First-principles data

DFT-r2SCAN predicts that CsKTeI4 in P-1 has a volume per atom of 50.9 Å³/atom.
DFT-r2SCAN gives C4Ca2N4Ru in P-1, triclinic a volume per atom of 16.4 Å³/atom.
DFT-PBE predicts that GaKS2 in I-42d, tetragonal has a volume per atom of 26.3 Å³/atom.
r2SCAN+rVV10 predicts that As2O3 in Fdd2 has a volume per atom of 15.9 Å³/atom. When As2O3 (P21/c) is measured, the volume is 15.41 Å³/atom (diffraction).
DFT-PBE predicts that CePt2SiP in P4/nmm has a volume per atom of 17.9 Å³/atom.
DFT-r2SCAN gives GaMn3Ti2 in C2/m, monoclinic a volume per atom of 14.7 Å³/atom.
DFT-r2SCAN gives CsCr3O8 in C2/m a volume per atom of 16.6 Å³/atom. In the lab, CsCr3O8 (Pnma) shows a volume of 15.12 Å³/atom (diffraction).
r2SCAN+rVV10 gives Cu2NaO4Rb in Pmmn, orthorhombic a volume per atom of 15.4 Å³/atom.